Calculated properties

delafossite CuRhO2 (space group R-3m)
functional: r2SCAN
volume: 11.7 Å^3/atom
experimental value: volume 11.71 Å³/atom (diffraction)

PrP5 (space group No. 11)
functional: r²SCAN + spin-orbit coupling
remark: The undoped crystal's own electrons and holes change the coefficient by 10 μV/K or more up to 10¹⁸ per cm³ at 300 K, up to 10²⁰ at 600 K and up to 10²⁰ at 900 K, and the second set's often at heavier doping and lower temperature too. Those values, of which some even have their sign reversed, hang on the gap, and on giving electrons and holes the same relaxation time. r2SCAN usually makes a gap too narrow. In the DFT code and without spin-orbit coupling, HSE06 gives these bands a gap of 0.53 eV
intrinsic thermopower at 300 K: -49 μV K⁻¹
intrinsic thermopower at 600 K: -47 μV K⁻¹
intrinsic thermopower at 900 K: -50 μV K⁻¹